{"formula": "Zr3Ni2In3", "sg": "P-62m", "xc": "r2SCAN", "volume [Å3/atom]": 19.1}
{"formula": "K₄U₃TiS₈", "sg": "#166", "xc": "r2SCAN+rVV10", "volume [Å3/atom]": 25.3}
{"formula": "Tm5Si2Sb2", "sg": "Cmce", "xc": "r2SCAN", "volume [Å3/atom]": 24.7, "experiment": "volume = 24.52 Å³/atom (diffraction)"}
{"formula": "YHfCu₂Ga₂", "sg": "#187", "xc": "r2SCAN", "volume [Å3/atom]": 17.7}
{"formula": "Cs3Pu2HfTe6", "sg": "C2/m", "xc": "r2SCAN+rVV10", "volume [Å3/atom]": 38.9}
{"formula": "LaNi₁₀Si₂", "sg": "#71", "xc": "r2SCAN", "volume [Å3/atom]": 12.1}
{"formula": "YInSnCl6", "sg": "P312", "xc": "r2SCAN+rVV10", "volume [Å3/atom]": 31.7}
{"formula": "W2RhB2", "sg": "Immm", "xc": "r2SCAN", "volume [Å3/atom]": 11.1}
{"formula": "TlAlSnTe3", "sg": "Cmcm", "xc": "r2SCAN+rVV10", "volume [Å3/atom]": 32.8}
{"formula": "Y₃O₂(SeO₃)₂Cl", "sg": "#62", "xc": "r2SCAN", "volume [Å3/atom]": 15.8}
{"formula": "CeInTe₂", "sg": "#166", "xc": "r2SCAN+rVV10", "volume [Å3/atom]": 35.8}
{"formula": "V₄ZnGaC₂", "sg": "#187", "xc": "r2SCAN", "volume [Å3/atom]": 11.8}
{"formula": "RbCO₂F", "sg": "#11", "xc": "r2SCAN", "volume [Å3/atom]": 18.2}
{"formula": "SrCrNpO₆", "sg": "#163", "xc": "r2SCAN", "volume [Å3/atom]": 14.5}
{"formula": "BaAgIn₂Pb", "sg": "#107", "xc": "r2SCAN", "volume [Å3/atom]": 29.4}
{"formula": "Ir₇Si", "sg": "#225", "xc": "r2SCAN", "volume [Å3/atom]": 14.0}